Calculated properties

Cs2PtF6 (cesium hexafluoroplatinate(IV)) (space group #164), (11-20) surface, 9.3 Å slab; DFT-HSE06; mean NN distance: 2.172 Å; film thickness t from the outermost nuclear positions: 8.877 Å; closest atom–atom distance: 1.919 Å
Co2PtNi(100) surface (space group #139), 3.6 Å slab; PBEsol+DMFT; largest long-lived d-shell local moment in the paramagnetic state: 1.864 μB; largest instantaneous d-electron local moment: 1.969 μB
InGaSSe (space group R3m), neutral In-on-Se antisite (next to 3 In), 32-atom cell; r2SCAN+D3(BJ); average outward relaxation of the first-neighbor shell around the defect: -0.095 Å; largest atomic shift in the host crystal: 0.202 Å
SmTl9Te6 (space group #87), Sb_{Te} center (10-fold site), 16.7% Sb doping; DFT-PBEsol; DOS within ~0.4 eV of EF: 0.841 states/eV per atom; spin polarization near the Fermi level: 56.52 %; net spin magnetisation per cell: 5.357 μB; maximum local spin moment: 5.411 μB
Ir4Cu3Pd (space group #21); DFT-PBEsol; volume: 13 Å³/atom
Ca4Mg2CoRh3 (space group C2); DFT-r2SCAN; volume: 22 Å³/atom
LiBa2AlS4(100) surface (space group #11), 13.7 Å slab; HSE03; VBM depth below vacuum: 5.7 eV
LaCrS3(001) surface (space group #62), 6.5 Å slab; GAM; VBM depth below vacuum: 4.8 eV
Sc4GaN5 (space group Immm), (010) surface, 6.7 Å film; DFT-HSE06; electron affinity (EA): 2.6 eV
α-Sr2VO4 (space group #139), Sb_{V} center, 1 out of 5; HISS; net spin magnetisation per cell: 5 μB; maximum local spin moment: 1.052 μB
Zr3Ge3N8 (space group #44), neutral V_{Ge} center (5-fold site), simulation box of 28 atoms; DFT-r2SCAN; average outward relaxation of the first-neighbor shell around the defect: 0.577 Å; largest atomic shift in the host crystal: 0.743 Å
TaNb3Ru2 (space group Amm2); r2SCAN+D3(BJ)-ATM+SOC; volume: 16 Å³/atom
CdCl2 (space group Fdd2); DFT-PBEsol; calculated energy gap: 3.2 eV; vs expt.: CdCl2 (R-3m): band gap 6.4 eV (single crystal, near-normal-incidence reflectance)
ZrCuGa (space group #187), neutral V_{Zr} center (site 1 of 2), 36-atom cell, chemical potentials of the pure elements; SevenNet-l3i5 (machine-learned potential); energy of formation: 2.2 eV
Ir4Sb4SeS3 (space group #146); vdW-DF-cx (remark: doubtful: it includes the strain energy of another functional's geometry); mixing energy relative to IrSbSe and IrSbS in the P213 structure: 9.110 meV/atom
niningerite (magnesium sulfide); DFT-PBEsol; lattice constant a: 5.179 Å; density: 2.696 g cm⁻³; mean NN distance: 2.589 Å; mean S–neighbor distance (6 nearest neighbors): 2.589 Å; vs expt.: a = 5.22 Å (rock-salt (NaCl type)), density 2.68 g/cm³ (pycnometry)